Computed values

When tetragonal SrZn<sub>2</sub>AlSi in #107 is calculated with PBEsol, the density of states N(E) averaged over approximately E<sub>F</sub> ± 0.2 eV is 0.227 states/eV per atom, the G<sub>H</sub> is 49.06 GPa, the Young's modulus (Voigt–Reuss–Hill average) is 118.0 GPa, the elastic stiffness constant C<sub>11</sub> is 120.3 GPa, the elastic stiffness constant C<sub>12</sub> is 28.67 GPa and the elastic stiffness constant C<sub>13</sub> is 41.14 GPa. When triclinic CaMg<sub>3</sub>Bi<sub>2</sub>N<sub>6</sub> in #1 is calculated with optB86b-vdW, the computed lowest direct band-gap energy E<sub>dir</sub> is 0.620 eV. We ran HSE06 on cubic AuIn<sub>2</sub> in #225 (+0.5% equibiaxial strain in (110)) and found that its density of states N(E) averaged over approximately E<sub>F</sub> ± 0.2 eV is 0.306 states/eV per atom, its ⟨v<sub>F</sub>⟩ is 13.80 10⁵ m/s, its ΔE vs. the undeformed cell is 0.275 meV/atom and its ⟨σ<sub>∥</sub>⟩ (tension positive) is 0.294 GPa. When monoclinic ordered Ba<sub>0.5</sub>Sr<sub>1.5</sub>GeSe<sub>4</sub> in #6 is calculated with PBEsol, the V/N is 28 A^3/atom. We ran r2SCAN on tetragonal CaPdAuGa<sub>2</sub> in #119 and found that its ρλ product along [001] is 13.90 10⁻¹⁶ Ω m². We ran PBEsol on rhombohedral ordered GeS<sub>0.8</sub>Te<sub>0.2</sub> in #166 and found that its formation energy is -0.2 eV/atom. We ran r2SCAN on hexagonal NbIrCo in #194 (under 8 GPa pressure) and found that its density of states N(E) averaged over approximately E<sub>F</sub> ± 0.2 eV is 0.714 states/eV per atom. We ran AM05 on InGaS2Te in Cc and found that its formation energy is -0.5 eV/atom. When β1-Mg<sub>3</sub>Nd is calculated with SevenNet-0 (machine-learned potential), the lowest zone-center optical phonon frequency (negative if imaginary) is 126.4 cm⁻¹. We ran r2SCANh on cubic Cs<sub>2</sub>CdSnBr<sub>6</sub> in #225 and found that its computed lowest direct band-gap energy E<sub>dir</sub> is 2.818 eV. We ran HISS on CsInI2 in C2/c and found that its computed E<sub>g</sub> is 3.1 eV. We ran PET-MAD-S 1.6 (machine-learned potential) on orthorhombic Ti<sub>2</sub>PtAl<sub>5</sub> in #65 and found that its formation energy is -0.7 eV/atom. We ran MACE-MPA-0 (machine-learned potential) on orthorhombic PbMgSnTe<sub>3</sub> in #44 and found that its V/N is 32 A^3/atom. When monoclinic VSi<sub>2</sub>I<sub>6</sub> in #12 is calculated with LC-ωPBE, the net spin moment is 0.3 Bohr magnetons per atom. When triclinic PdS<sub>2</sub>Cl<sub>6</sub> in #2 (under 1 GPa pressure) is calculated with HSE06+D3, the lowest zone-center optical phonon frequency (negative if imaginary) is 55.38 cm⁻¹. We ran r2SCAN on K2Li2HfSe4 in C2/m and found that its formation energy is -1.5 eV/atom. We ran r2SCAN on BaMgB2O5 in C2 and found that its V/N is 13 A^3/atom. We ran PET-OMAD-S (machine-learned potential) on rock-salt GaN in #225 and found that its formation energy is -0.2 eV/atom. As measured, GaN (P63mc) has a formation enthalpy of -100 kJ/mol. We ran MS-PBEl on trigonal Ta<sub>2</sub>Nb<sub>2</sub>VN<sub>5</sub> in #156 and found that its formation energy is -1.0 eV/atom. When hexagonal TaP in #189 is calculated with r2SCAN (remark: without LO-TO splitting), the highest phonon wavenumber at q = 0 (without LO–TO splitting) is 422 cm⁻¹. Experiment gives TaP (I41md) a highest zone-centre phonon of 411 cm⁻¹ (single crystal, Raman at room temperature). We ran N12 on Ta5Mo in Cmmm and found that its computed E<sub>g</sub> is 0.0 eV. We ran vdW-DF3-opt1 on Ge7Si in Cm and found that its V/N is 22 A^3/atom. When monoclinic Mg<sub>2</sub>CdSc<sub>6</sub>In<sub>3</sub> in #12 is calculated with HSE06 (remark: doubtful: the cell and its end members may not have kept one structure), the excess enthalpy over a mechanical mixture of P4/mmm MgSc<sub>2</sub>In and P4/mmm CdSc<sub>2</sub>In is 3.259 meV/atom. When SrAg2Te2 in P-3m1 is calculated with HSE06, the computed E<sub>g</sub> is 1.7 eV.